First-principles data

Crystal  Symmetry  Case  Method  Result  experiment
moncheite (PtTe₂)  -  -  HSE12+SOC  calculated band gap E_g 0.00 eV  PtTe2 (1T monolayer, P-3m1): band gap = 0.51 eV (monolayer, film, scanning tunneling spectroscopy)
Li2MgGeTe4  I-4  -  r2SCAN meta-GGA  ε(0) 8.3  -
Ti2WCu6  P6/mmm  -  EAM (force field)  bulk elastic modulus 125 GPa  -
CrB-type NiB  -  -  MACE-MPA-0 (machine-learned potential)  lowest ω_opt(Γ) (< 0 if imaginary) 195.4 cm⁻¹  -
CAl4Cl6O  R3m  -  DFT-LDA  calculated direct gap E_g,dir 2.367 eV  -
ZrPdCu4  F-43m  -  HSE06 hybrid DFT  lowest ω_opt(Γ) (< 0 if imaginary) 99.11 cm⁻¹  -
N5 Nb4  I4/m, no. 87  under biaxial strain of +1.6% in the (001) plane  PET-MAD-S 1.6 (machine-learned potential)  V/N 11.5 Å3/atom  unstrained N5 Nb4 (I4/m): volume = 11.28 Å³/atom (diffraction)
Ge2 Pt1  Fm3̄m, no. 225  -  optB86b-vdW  V/N 18.4 Å3/atom  Ge2 Pt1 (Pnnm): volume = 17.39 Å³/atom (diffraction)
Cl1 P1 Se1  P3m1, no. 156  -  PET-OMat-S+D3(BJ) (machine-learned potential)  c44 8.84 GPa; Poisson's ratio ν_H in the Hill approximation 0.256  -
Pb1 Se3 Te1 Zn3  Pm, no. 6  -  BEEF-vdW  formation energy per atom -0.52 eV atom⁻¹  -
Ag1 Br3 Cl1 Cs1 Cu1 Tl1  P1, no. 1  -  SOGGA  calculated band gap E_g 2.49 eV  -
ordered Ga₀.₅Al₀.₅BN₂  R3m, no. 160  biaxially strained by +2% in the (0001) plane, cell otherwise fixed  BLYP  energy relative to the unstrained structure 10.71 meV per atom; mean biaxial stress (tension positive) 9.528 GPa  -